Formula, Symmetry, Case, Theory, Remark, Result, lab value
ZrPtGe, "F-43m, no. 216", -, PBEsol, -, harmonic mean of the directional hole effective masses 0.391 m₀; Hill-averaged shear modulus GH 64.80 GPa; E_VRH 171.2 GPa; elastic constant C11 224.0 GPa; elastic constant C12 127.0 GPa, -
Sc3AlN4, I4/mmm, +0.5% biaxial strain in the (001) plane, LAK, -, harmonic mean of the directional hole effective masses 0.372 m₀, -
zinc germanium nitride, "R-3m, no. 166", +2.4% biaxial strain in the (0001) plane, PBEsol, -, harmonic mean of the directional hole effective masses 0.638 m₀; Hill-averaged shear modulus GH 82.18 GPa; E_VRH 214.2 GPa; elastic constant C11 362.5 GPa; elastic constant C12 104.7 GPa, -
MgZn2S2Se, I-4m2, -, PBEsol, -, harmonic mean of the directional hole effective masses 0.409 m₀; Hill-averaged shear modulus GH 26.06 GPa; E_VRH 69.19 GPa; elastic constant C11 111.6 GPa; elastic constant C12 33.42 GPa, -
AlBP₂, "P-4m2, no. 115", at 10 GPa, PBEsol, doubtful: the gap is so narrow that the bands may be inverted, harmonic mean of the directional hole effective masses 0.311 m₀, -
antifluorite lithium selenide, -, +1.6% uniaxial strain along [001], PBEsol, -, harmonic mean of the directional hole effective masses 0.561 m₀; Hill-averaged shear modulus GH 26.52 GPa; E_VRH 63.12 GPa; strain energy per atom 0.823 meV/atom; uniaxial stress (tension positive) 0.965 GPa, -
zinc blende ZnS, -, at 12 GPa, PBEsol, -, harmonic mean of the directional hole effective masses 0.363 m₀; Hill-averaged shear modulus GH 30.81 GPa; E_VRH 85.66 GPa; elastic constant C11 152.9 GPa; elastic constant C12 118.7 GPa, "ZnS (F-43m) at ambient pressure: shear modulus 30.9 GPa (isotropic average of measured elastic constants), Young's modulus 74 GPa (polycrystal, standard CVD), C12 65.3 GPa (single crystal, 300 K); ZnS (cubic, F-43m) at ambient pressure: C11 107.9 GPa (single crystal, 298 K); ZnS (zincblende, F-43m) at ambient pressure: hole mass 0.59 m_e (300 K)"
Ca2TeS, P4/mmm, -, PBEsol, -, harmonic mean of the directional hole effective masses 0.330 m₀; Hill-averaged shear modulus GH 30.99 GPa; E_VRH 76.43 GPa; highest zone-center phonon frequency of the computed cell 239.8 cm-1; alloy formation enthalpy from the Fm-3m parent compounds CaS and CaTe 115.5 meV/atom; polycrystalline Poisson's ratio ν (Hill average) 0.233, -
BN, F-43m, +2% biaxial strain in the (110) plane, PBE, -, harmonic mean of the directional hole effective masses 0.539 m₀, -
3C-silicon carbide, -, -, r2SCAN, -, harmonic mean of the directional hole effective masses 0.467 m₀, hole mass 0.45 m_e (3C)
KZnP, "P-6m2, no. 187", -, WC, -, harmonic mean of the directional hole effective masses 0.240 m₀, -
RbYS₂, "R-3m, no. 166", -, GLLB-SC, -, harmonic mean of the directional hole effective masses 0.672 m₀, -